The neutral Te vacancy (3-fold site) in a sheet of Sb2SSeTe (20-atom cell) was studied in revPBE (remark: doubtful), where its CBM depth below vacuum equals 4.41 eV.

Within GGA-PBEsol, the (0001) surface of Rh2O3 [R-3c] (9.3 Å film) is found to have a valence band maximum below the vacuum level of 5.03 eV.

Within GGA-PBE, the (100) surface of Ga2AlPAs2 [I-4m2] (7.9 Å film) is found to have a CBM depth below vacuum of 3.99 eV.

Within GGA-PBE, the (110) surface of NbP [I41md] (7.0 Å film) (remark: doubtful: it includes the strain energy of another functional's geometry) is found to have an E<sub>surf</sub> of 2.16 J/m².

Within PBE+D3(BJ), a Va<sub>P</sub><sup>0</sup> center in P (elemental phosphorus) [Cmce, No. 64] (24-atom cell, chemical potentials of the pure elements) is found to have a defect formation energy of 1.68 eV.

A B<sub>N</sub> center (next to 3 Ti and 3 Zr) in ZrTiN<sub>2</sub> [R-3m, No. 166] (1 out of 16) was studied in DFT-LDA, where its substitution energy E<sub>sub</sub> equals 3.22 eV.

A Va<sub>Mg</sub><sup>0</sup> center in wurtzite magnesium telluride (simulation box of 36 atoms) was studied in GGA-PBE, where its average outward movement of the atoms coordinating the defect site equals -0.061 Å and its maximum host-atom displacement Δr<sub>max</sub> equals 0.131 Å.

Within r²SCAN, Ag<sub>8</sub>O<sub>3</sub>F [P-3m1, No. 164] is found to have a density ρ of 8.943 g/cm³, a mean NN distance of 2.322 Å, an a-axis length of 6.252 Å, a c-axis lattice parameter of 5.102 Å, an average distance between F and its 6 nearest neighbours of 2.404 Å and an average distance between O and its 6 nearest neighbours of 2.321 Å.

A Si<sub>Ge</sub><sup>0</sup> center (site 1 of 2) in Ge<sub>3</sub>SiO<sub>8</sub> [C2, No. 5] (simulation box of 24 atoms) was studied in r²SCAN, where its theoretical largest gap near E<sub>F</sub> equals 4.678 eV and its theoretical E<sub>LUMO</sub> − E<sub>HOMO</sub> equals 4.678 eV.

The (0001) surface of 4H-Ag [P63/mmc] (4.7 Å film) was studied in GGA-PBEsol, where its work function φ equals 4.53 eV. As measured, Ag (phase not stated) has a work function of 4.64 eV (one particular crystal face).

Within r²SCAN, antiperovskite Na<sub>3</sub>OCl is found to have an a-axis length of 4.466 Å. In experiments on Na3OCl (Pm-3m), a = 4.5 Å.

Within RPBE, the (10-10) surface of PtCuSn2 [P-3m1] (7.0 Å film) (remark: doubtful: it includes the strain energy of another functional's geometry) is found to have an E<sub>surf</sub> of 0.81 J/m².

A Va<sub>Mo</sub><sup>0</sup> center in MoP (molybdenum monophosphide) [P3m1, No. 156] (simulation box of 36 atoms) was studied in r²SCAN+rVV10, where its density of states within about 0.4 eV of the Fermi energy equals 0.378 states/eV per atom.

Within GGA-PBE, the (11-20) Cd<sub>4</sub>SeTe<sub>3</sub> surface [R3m, No. 160] (11.5 Å thick) is found to have a valence band maximum below the vacuum level of 5.35 eV.

Within r²SCAN, the (111) antifluorite dilithium oxide surface (13.2 Å thick) is found to have a valence band maximum below the vacuum level of 4.15 eV.

the (11-20) Al<sub>2</sub>AsBi surface [R3m, No. 160] (8.5 Å thick) was studied in PBE+D3(BJ), where its CBM depth below vacuum equals 4.01 eV.